DFT results

| compound | symmetry | case | theory | remark | result | lab value |
|---|---|---|---|---|---|---|
| wurtzite-stannite Cu2ZnGeS4 | Pmn21 | V substituting for Zn, 1 in 4 | r2SCAN+D3(BJ)-ATM | - | energy of substitution 0.33 eV | - |
| scheelite-type CaMoO4 | - | - | BLYP | - | theoretical largest gap near EF 3.595 eV; theoretical energy separation between the highest filled and lowest empty states 3.595 eV | band gap 3.79 eV (tetragonal scheelite, powder, UV-vis diffuse reflectance) |
| V2Ir3Al | P4/mmm | - | WC | - | density of states N(E) averaged over approximately EF ± 0.4 eV 0.779 states/eV per atom | - |
| Ta2Mo9 | P-1 | substitutional Hf impurity at the Ta site (HfTa), site fraction 1/6 | DFT-r2SCAN | - | cell length a 3.178 Å; unit-cell parameter b 7.109 Å; unit-cell edge length c 8.264 Å; average bond length at the dopant site (8 nearest neighbors) 2.809 Å; change in cell volume per atom 0.474 % | - |
| Sc2AlN3 | Pmmn | substitutional In impurity at the Sc site (InSc) (site 2 of 2), site fraction 1/16 | DFT (LDA) | doubtful: it includes the strain energy of another functional's geometry | energy of substitution 4.94 eV | - |
| TaNi4Ga | C2/m | (010) surface, 7.8 Å slab | DFT-PBEsol | - | E_surf 2.66 J/m² | - |
| PtSe4 | - | freestanding sheet | DFT-r2SCAN | - | work function 5.07 eV | - |
| Ta2NbWIr | Fmm2 | - | MACE-MPA-0 (machine-learned potential) | - | volume per atom 16.9 Å3/atom | - |
| CdHgZnSe3 | P1 | neutral Zn-site vacancy (VZn) (site 1 of 2), 24-atom simulation cell | DFT-HSE06 | doubtful | total spin moment per cell 0.500 μB; highest spin moment of any atom 0.170 μB | - |
| SrRuTeO6 | P312 | - | v2-sregTM | - | highest spin moment of any atom 1.460 μB | - |
| RuPt2Ni2Al5 | P4mm | neutral antisite Pt on the Ni sublattice (PtNi) (14-fold site), 40-atom simulation cell | DFT-PBEsol | - | density of states N(E) averaged over approximately EF ± 0.4 eV 0.380 states/eV per atom | - |
| Ti3Co | Cmcm | neutral O interstitial (O_{i}), 24-atom simulation cell | GAM | - | density of states N(E) averaged over approximately EF ± 0.4 eV 1.262 states/eV per atom | - |
| Ti5NbCo4 | P4/mmm | - | DFT-PBEsol | - | density of states N(E) averaged over approximately EF ± 0.2 eV 1.065 states/eV per atom; spin polarisation near the Fermi level 3.63 %; G_VRH 40.94 GPa; aggregate Young's modulus Y (VRH) 113.0 GPa; elastic stiffness coefficient c11 242.3 GPa; elastic stiffness coefficient c12 152.4 GPa | - |
| HfZn3Ga3 | R-3m | - | DFT (LDA) | doubtful: it includes the strain energy of another functional's geometry | E_f -0.18 eV per atom | - |
| Cd2Hg8S5Se5 | P1 | substitutional Cl impurity at the Se site (ClSe) (site 2 of 5), site fraction 1/10 | DFT-r2SCAN | - | cell length a 4.289 Å; unit-cell parameter b 8.623 Å; unit-cell edge length c 15.41 Å; average bond length at the dopant site (4 nearest neighbors) 2.900 Å; change in cell volume per atom 1.080 % | - |
| CaH2O2 | P21/c | neutral H vacancy (site 2 of 2), 40-atom cell | DFT-HSE06 | - | theoretical largest gap near EF 3.203 eV; theoretical energy separation between the highest filled and lowest empty states 3.203 eV; total spin moment per cell 1 μB; highest spin moment of any atom 0.804 μB | - |